{"compound": "HfNV2", "space_group": "Cmc2_1", "method": "MACE-MPA-0 (machine-learned potential)", "ΔHf [eV atom⁻¹]": -0.8}
{"compound": "manganese metagermanate", "space_group": "R32", "method": "rigid-ion Morse (force field)", "remark": "not the ground state", "atomic volume [Å^3/atom]": 10, "experimental value": "MnGeO3 (Pbca): volume 12.20 Å³/atom (diffraction)"}
{"compound": "SnTaTe6Ti", "space_group": "P3m1", "method": "HSE06+D3(BJ)", "atomic volume [Å^3/atom]": 26}
{"compound": "CaGe3Ni3O12Si", "space_group": "R-3", "method": "hybrid DFT (HSE06)", "density [g/cm^3]": 5.919, "mean nearest-neighbour (NN) spacing [Å]": 1.902, "a [Å]": 10.12, "unit-cell edge length c [Å]": 6.208, "mean distance between the nickel site and the 4 closest atoms [Å]": 1.996}